DFT results

| compound | space group | case | functional | remark | result | lab value |
|---|---|---|---|---|---|---|
| Hf₃La₄ | #139 | - | HSE | - | calculated band gap 0.00 eV | - |
| Ca₂Cl₂NiO₁₀Te₄ | #2 | neutral O vacancy defect (Vac_{O}) (site 5 of 5), 38-atom supercell, referenced to the pure elements | GGA-PBEsol | - | defect formation energy 3.28 eV | - |
| As₃B₅Sb₂ | #5 | Se substitutional on Sb (Se_{Sb}), on 1 of 6 sublattice sites | r²SCAN | - | calculated widest gap near the Fermi level 1.093 eV; calculated gap between filled and empty levels 0.000 eV | - |
| PdSeY₂ | #166 | - | WC | - | density of states within about 0.2 eV of the Fermi level 0.696 states/eV per atom; mean Fermi velocity 3.465 10⁵ m/s | - |
| Ca2Ir4Ga3Sn | P-4m2 | - | r²SCAN | - | density of states within about 0.4 eV of the Fermi level 0.390 states/eV per atom | - |
| Cu₂SnTe₃ | #8 | - | HSEsol | - | density of states within about 0.4 eV of the Fermi level 0.043 states/eV per atom | - |
| V4Pd | Fmmm | - | GGA-PBEsol | - | density of states within about 0.2 eV of the Fermi level 1.208 states/eV per atom; shear modulus (Hill average) 51.20 GPa; Young's modulus (Hill average) 141.8 GPa; Poisson's ratio (Hill average) 0.385; longitudinal speed of sound in a polycrystal 5.937 km/s; transverse speed of sound in a polycrystal 2.568 km/s | - |
| Co₄FePt | #191 | - | MACE-MPA-0 (machine-learned potential) | - | shear modulus (Hill average) 63.83 GPa; Young's modulus (Hill average) 173.8 GPa; elastic constant C11 350.7 GPa; elastic constant C12 161.2 GPa; elastic constant C13 129.6 GPa; elastic constant C33 340.4 GPa | - |
| Fe₂NiSe₄ | #12 | - | PET-OMat-S (machine-learned potential) | - | volume 16.6 Å³ per atom | - |
| orthorhombic copper metagermanate | - | - | HSE | not the ground state | calculated widest gap near the Fermi level 3.328 eV; calculated gap between filled and empty levels 3.328 eV; largest spin moment on one atom 0.775 μB | band gap 3.5 eV (orthorhombic chain germanate, optical absorption) |
| (100)-oriented La₂PdRh₂ surface | #127 | film thickness 11.0 Å | r2SCAN+SOC | - | density of states within about 0.2 eV of the Fermi level 0.378 states/eV per atom | - |
| VWGe4 | P4/mmm | (110) surface, 4.6 Å film | HSE | - | work function 4.54 eV | - |
| FeNiSi₂Zr | #119 | neutral Ni antisite on the Zr site (Ni_{Zr}), 25-atom supercell | r²SCAN | - | mean outward shift of the defect site's first shell of neighbours -0.010 Å; largest shift of a host atom 0.037 Å | - |
| Ba₄Ca₃SrTe₈ | #166 | - | TM | doubtful: it includes the strain energy of another functional's geometry | energy of mixing from BaSrTe2 and BaCaTe2 in the R-3m structure 3.791 meV/atom | - |
| (110)-oriented Ni₄Rh surface | #87 | film thickness 4.0 Å | HSE | doubtful: the cells may be in different spin or electronic states, so their differences needn't come from the stated change | net moment 1.00 μB per atom | - |
| Ba2CaTeO6 | Fm-3m | (110) surface, 5.9 Å film | MS0 | - | ionization potential 5.10 eV | - |